Computed values

revTPSS run on KTaO3 in Pm-3m finished: E_form = -2.66 eV per atom [expt.: formation enthalpy = -1408 kJ/mol (perovskite, powder, calorimetry)]